Within r2SCAN+D3(BJ), rhombohedral molybdenum(IV) sulfide (strained +2.4% in shear between [1-100] and [0001]) (remark: without LO-TO splitting) is found to have a maximum zone-center phonon frequency (no LO-TO splitting) of 471 cm^-1. In experiments on unstrained MoS2 (P63/mmc), the highest zone-centre phonon is 470 cm⁻¹ (300 K, infrared reflectivity).
Si$_{7}$C (Pm) was studied in optB88-vdW, where its V/N equals 17.6 Å³ per atom.
Within HISS, Zn$_{2}$CdS$_{2}$Se (C222) (+1.5% equibiaxial strain in (001)) is found to have a theoretical smallest valence-to-conduction band gap at the same k-point of 2.363 eV, a strain energy of 3.396 meV per atom and a ⟨σ$_{∥}$⟩ (tension positive) of 1.776 GPa.
Within r2SCAN+D3(BJ)+SOC, HgCd$_{3}$Sb$_{4}$As$_{4}$ (R3m) (+4.5% equibiaxial strain in (0001)) (remark: doubtful) is found to have a strain energy of 24.07 meV per atom.
hafnium zirconium oxide (HfZr$_{2}$O$_{6}$) (Cm) was studied in DFT-PBEsol (remark: doubtful), where its hole effective mass (harmonic mean over directions) equals 1.909 m0.
Cd2Mg3STe4 (R3m) was studied in PET-MAD-S 1.6+D3(BJ) (machine-learned potential), where its V/N equals 31.6 Å³ per atom.
SnP3 (Pmm2) was studied in DFT-r2SCAN, where its V/N equals 19.4 Å³ per atom. Measurements on SnP3 (R-3m) find a volume of 20.65 Å³/atom (diffraction).
SrZnF4 (I41/a) was studied in DFT-r2SCAN, where its theoretical energy gap equals 5.92 eV.
Within DFT-r2SCAN, CoInSb (F-43m) is found to have a calculated density of 8.450 g/cm^3, a nearest-neighbor distance averaged over all atoms of 2.662 Å, a unit-cell edge length a of 6.147 Å and a mean bond length between the In site and its 4 nearest neighbours of 2.662 Å.
Si5C (P3m1) was studied in BLYP, where its density of electronic states g(E) within roughly 0.2 eV on either side of the Fermi level equals 0.057 states/eV per atom.
defect chalcopyrite manganese gallium sulfide (-1.5% equibiaxial strain in (001)) was studied in DD-r2SCANH, where its maximum site-projected spin moment equals 4.475 μ_B.
Within DFT-HSE06, MoAuSe4 (P2/m) is found to have a density of electronic states g(E) within roughly 0.4 eV on either side of the Fermi level of 0.375 states/eV per atom and a frequency of the highest optical mode at Γ in the computed cell of 270.1 cm^-1.
Within WC, manganese hafnium chloride (MnHfCl$_{6}$) (R-3) (remark: doubtful) is found to have an effective mass of electrons of 1.26 m0.
intermetallic MgSrRh$_{4}$ (F-43m) was studied in PBEsol+DMFT, where its largest screened d-shell local moment in the paramagnetic phase equals 0.150 μ_B, its maximum equal-time d-shell moment equals 1.183 μ_B and its quasiparticle mass enhancement factor m*/m$_{b}$ equals 1.269.
Within PET-MAD-S 1.6 (machine-learned potential), magnesium silver tin selenide (MgAg$_{2}$SnSe$_{4}$) (P-42m) (-1.5% strain applied along the [001] axis) (remark: without LO-TO splitting) is found to have a maximum zone-center phonon frequency (no LO-TO splitting) of 289 cm^-1.
Within BEEF-vdW, TaWRu6 (P4/mmm) is found to have an E$_{form}$ of -0.11 eV per atom.